DFT results

ZrIrCo4 in F-43m, +1.5% uniaxial strain along [001], other dimensions held
functional: HISS
density of states within about 0.2 eV of the Fermi level: 0.227 states/eV per atom
spin polarisation near the Fermi level: -66.85 %
largest spin moment on one atom: 2.254 μB

TiReS3Se in R3m
functional: r2SCAN+rVV10
net moment: 0.12 μB/atom

tetragonal MnRb2CsO4 in I-42m, at 1 GPa
functional: PBEsol
net moment: 0.25 μB/atom

tetragonal SnMg2SiAs4 in I-4, +1% biaxial strain in the (100) plane
functional: r²SCAN
volume: 25.7 Å³/atom

KVSe2 in P63/mmc, on the lattice of KNbSe2
functional: LDA
elastic constant C33: 113.6 GPa
elastic constant C44: 33.53 GPa
Poisson's ratio (Hill average): 0.201
longitudinal speed of sound in a polycrystal: 4.471 km/s
transverse speed of sound in a polycrystal: 2.736 km/s
elastic Debye temperature: 323.5 K

Hf3VCo4 in P4/mmm
functional: r²SCAN
density of states within about 0.2 eV of the Fermi level: 0.415 states/eV per atom
spin polarisation near the Fermi level: 66.62 %
largest spin moment on one atom: 1.446 μB

α-AuTi, +1.6% uniaxial strain along [001]
functional: r²SCAN
volume: 16.9 Å³/atom
experiment: unstrained AuTi (Pm-3m): volume = 17.23 Å³/atom (diffraction)

tetragonal Au2CuAg2 in I4mm, on the lattice of Ag2CuIn2
functional: r²SCAN
mean distance to the nearest neighbour: 2.840 Å
mean distance from the Au site to its first shell of neighbours: 3.026 Å

cubic GaLiK2F6 in Fm-3m, at 7.5 GPa
functional: revPBE0
theoretical band gap: 10.38 eV

HfRuRhIn in P-43m, -1.5% biaxial strain in the (111) plane
functional: revTPSS
theoretical band gap: 0.00 eV

trigonal Sn4Rh in P3_121
functional: r²SCAN
volume: 23.3 Å³/atom

tetragonal FeRh in I4_1/amd
functional: optPBE-vdW
energy of formation: 0.01 eV/atom

C6H5ClN2 in P-1
functional: LDA
remark: doubtful
mean electron mass: 7.48 m_e

tetragonal ZrZnO3 in I4/mcm
functional: TPSSh
theoretical band gap: 1.56 eV

V5Pd in P4/mmm
functional: WC
remark: doubtful: it includes the strain energy of another functional's geometry
energy of formation: -0.09 eV/atom

monoclinic TaSc2C2 in C2/c
functional: AM05
remark: doubtful: it includes the strain energy of another functional's geometry
energy of formation: -0.61 eV/atom